Calculated properties

optB88-vdW predicts that the (010) surface of C54 TiGe2 (space group Fddd) (10.8 Å film) has a work function of 4.68 eV. revPBE gives TiN(110) (8.9 Å thick) a work function of 2.88 eV. Experimentally, TiN (Fm-3m) has a work function of 3.74 eV. DFT-LDA predicts that tetragonal RuTiO4(100) (space group P-421m) (9.3 Å thick) has a work function of 6.52 eV. DFT (PBEsol) gives the (11-20) surface of CoNiAs2 (space group P-3m1) (5.4 Å film) a work function of 4.78 eV. DFT (r2SCAN) gives the (11-20) surface of CdSnAs2 (space group R-3m) (8.0 Å film) a work function of 4.79 eV. DFT (PBE) gives tetragonal Cu2LaGe2(100) (space group I4/mmm) (6.3 Å thick) a work function of 3.87 eV. DFT (PBEsol) gives cubic ZnIrHfCa(110) (space group F-43m) (7.0 Å thick) a work function of 3.61 eV. DFT (PBEsol) gives a nanosheet of graphite (C) (space group P63/mmc) (layer count 2) (remark: doubtful) a work function of 4.37 eV. Measurements on C (graphene monolayer on H-terminated SiC, P63/mmc) find a work function of 4.79 eV (monolayer, film, frequency-modulated Kelvin probe force microscopy).